Calculated properties

We ran PBEsol on MoNbSi (Pnma) (at 5 GPa) and found that its density of states within about 0.4 eV of the Fermi energy is 0.658 states/eV per atom.

We ran PBEsol on MnFe14Co (Cmmm) (+1% uniaxial strain along [100]) and found that its density of states within about 0.4 eV of the Fermi energy is 0.987 states/eV per atom, its near-EF spin polarization is 31.19 %, its largest local magnetic moment (spin contribution) is 2.301 μ_B, its E_strained − E_unstrained is 0.676 meV per atom and its tension-positive uniaxial stress is 2.004 GPa.

We ran r²SCAN on CoNi5O8 (F-43m) and found that its density of states within about 0.4 eV of the Fermi energy is 0.788 states/eV per atom, its near-EF spin polarization is 26.23 % and its largest local magnetic moment (spin contribution) is 2.406 μ_B.

When OV3 (I-42m) is calculated with r²SCAN, the density of states within about 0.4 eV of the Fermi energy is 0.727 states/eV per atom.

We ran PBEsol on AgCuIn (P-6m2) (at 6 GPa) and found that its density of states within about 0.4 eV of the Fermi energy is 0.212 states/eV per atom.

When HfS4Se2Sn3Te2 (Cm) (-2.4% biaxial strain in the (001) plane, other dimensions held) is calculated with r2SCAN+D3(BJ), the density of states within about 0.4 eV of the Fermi energy is 0.196 states/eV per atom, the E_strained − E_unstrained is 7.518 meV per atom and the direction-averaged in-plane stress σip (positive for tension) is -1.974 GPa.

We ran PBEsol on AgIn5 (I4/mcm) (remark: doubtful) and found that its density of states within about 0.4 eV of the Fermi energy is 0.375 states/eV per atom.

We ran PBEsol on Sr5Mn5O13 (P4/m) (remark: not the ground state) and found that its density of states within about 0.4 eV of the Fermi energy is 0.116 states/eV per atom, its near-EF spin polarization is 70.33 % and its largest local magnetic moment (spin contribution) is 3.147 μ_B.

When HfTi3Se8 (C2/m) (at 2 GPa) is calculated with revTPSS, the density of states within about 0.4 eV of the Fermi energy is 0.262 states/eV per atom.

When C2NOZr4 (P2/m) is calculated with r²SCAN, the density of states within about 0.4 eV of the Fermi energy is 0.268 states/eV per atom and the energy relative to the Cmmm ordering is -21.16 meV per atom.

When AgCu6Ni2Sn3 (Imm2) (at 5 GPa) is calculated with r²SCAN, the density of states within about 0.4 eV of the Fermi energy is 0.361 states/eV per atom.

When Bi6NbO12 (R-3) is calculated with LDA, the density of states within about 0.4 eV of the Fermi energy is 0.436 states/eV per atom.

We ran MS1 on Ca3La6BC2Ge3 (C2/m) and found that its density of states within about 0.4 eV of the Fermi energy is 0.419 states/eV per atom.

When MoSe8VW2 (Imm2) is calculated with rev-vdW-DF2, the density of states within about 0.4 eV of the Fermi energy is 0.365 states/eV per atom.

We ran LDA on Fe3AlSiGe (P4/nmm) and found that its density of states within about 0.4 eV of the Fermi energy is 0.669 states/eV per atom.

When Co7Ge4Pd (P-3m1) is calculated with r²SCAN, the density of states within about 0.4 eV of the Fermi energy is 0.937 states/eV per atom.

We ran WC on ClCuLaO7Sb2 (P4/mmm) (remark: doubtful: the average over energy may be far from the value at the Fermi level itself, and can even change the other way) and found that its density of states within about 0.4 eV of the Fermi energy is 0.478 states/eV per atom.

When C6H12AgN2O8 (P-1) is calculated with LDA, the density of states within about 0.4 eV of the Fermi energy is 0.097 states/eV per atom.

When RuCo2NiRh2Al6 (Pmm2) is calculated with r²SCAN, the density of states within about 0.4 eV of the Fermi energy is 0.322 states/eV per atom.

We ran WC on Cu2LuScSi2 (P-6m2) and found that its density of states within about 0.4 eV of the Fermi energy is 0.421 states/eV per atom.

We ran r²SCAN on Pb3Mn5S8 (P3m1) (remark: not the ground state) and found that its density of states within about 0.4 eV of the Fermi energy is 0.107 states/eV per atom, its near-EF spin polarization is -0.80 % and its largest local magnetic moment (spin contribution) is 4.474 μ_B.

We ran LDA on VFePd4 (Cmmm) (remark: doubtful) and found that its density of states within about 0.4 eV of the Fermi energy is 0.855 states/eV per atom and its largest local magnetic moment (spin contribution) is 2.473 μ_B.

We ran PBEsol on Ba3MnSb2O6 (P-3m1) (at 3 GPa) and found that its density of states within about 0.4 eV of the Fermi energy is 0.189 states/eV per atom, its near-EF spin polarization is 26.47 % and its largest local magnetic moment (spin contribution) is 3.927 μ_B.

When Rh10VW (Imm2) is calculated with PBEsol, the density of states within about 0.4 eV of the Fermi energy is 1.071 states/eV per atom.

When PbPd6Sb (C2/m) (P4/mmm order) is calculated with TM, the density of states within about 0.4 eV of the Fermi energy is 0.446 states/eV per atom.

When BaCa2Ge4SrZn4 (C2/m) is calculated with WC, the density of states within about 0.4 eV of the Fermi energy is 0.266 states/eV per atom.

We ran PBEsol on Ag3BiSe4 (Pmm2) and found that its density of states within about 0.4 eV of the Fermi energy is 0.638 states/eV per atom and its energy relative to the I-42m ordering is 33.87 meV per atom.

We ran OFR2 on η-Mn3N2 (spins ferromagnetic) and found that its density of states within about 0.4 eV of the Fermi energy is 0.624 states/eV per atom, its near-EF spin polarization is 0.18 % and its largest local magnetic moment (spin contribution) is 3.174 μ_B. Experimentally, Mn3N2 (I4/mmm) has an ordered moment of 3.4 μB (for Mn, 11 K, neutron powder diffraction).

We ran BEEF-vdW on FePd2Au (P4/mmm) (spins parallel) and found that its density of states within about 0.4 eV of the Fermi energy is 0.743 states/eV per atom, its near-EF spin polarization is -59.31 % and its largest local magnetic moment (spin contribution) is 3.113 μ_B.

We ran HSEsol on Co2FeNi9 (P4/mmm) and found that its density of states within about 0.4 eV of the Fermi energy is 0.291 states/eV per atom, its near-EF spin polarization is -24.29 % and its largest local magnetic moment (spin contribution) is 3.456 μ_B.

When La6SiC2I6 (C2/m) (on the lattice of Y6SiC2I6) is calculated with rev-vdW-DF2, the density of states within about 0.4 eV of the Fermi energy is 0.532 states/eV per atom.

When Ag2CuInS4 (C2) is calculated with PBEsol, the density of states within about 0.4 eV of the Fermi energy is 0.609 states/eV per atom.